How well do first-principles methods describe URhSi (Pnma)?

### Net moment
| source | value | notes |
|---|---|---|
| r2SCAN meta-GGA | 0 μB/atom | calculated |
| expt. | 0.1667 μB | saturation moment per atom, single crystal, 1.5 K, magnetization |
| expt. | 0.1903 μB | saturation moment per atom, single crystal, 2 K, SQUID magnetometry |

### Band gap
| source | value | notes |
|---|---|---|
| r2SCAN meta-GGA | 0.00 eV | calculated |
| expt. | 0 eV | a metal, no gap |